Computed values

TaSe₂ [#58] by PBE -> cell volume per atom 21.5 Å3/atom; vs lab value: TaSe2 (P63/mmc): volume = 21.67 Å³/atom (diffraction)
BaBiF6 [C2] by r²SCAN -> cell volume per atom 15.7 Å3/atom
KCd₄P₃ [#166] by r2SCAN+rVV10 -> cell volume per atom 24.1 Å3/atom; vs lab value: volume = 24.20 Å³/atom (200 K, diffraction)
LiScS₂ [#6] by r²SCAN -> cell volume per atom 18.1 Å3/atom
LaRh3B2 [P6/mmm] by PBE -> cell volume per atom 13.8 Å3/atom; vs lab value: volume = 13.63 Å³/atom (diffraction)
MnZn2P2 [Fdd2] by r2SCAN+rVV10 -> cell volume per atom 18.1 Å3/atom
Cs2BiCuCl6 [R-3m] by r2SCAN+rVV10 -> cell volume per atom 28.8 Å3/atom
LiBeB₃N₄ [#160] by r2SCANh -> cell volume per atom 8.8 Å3/atom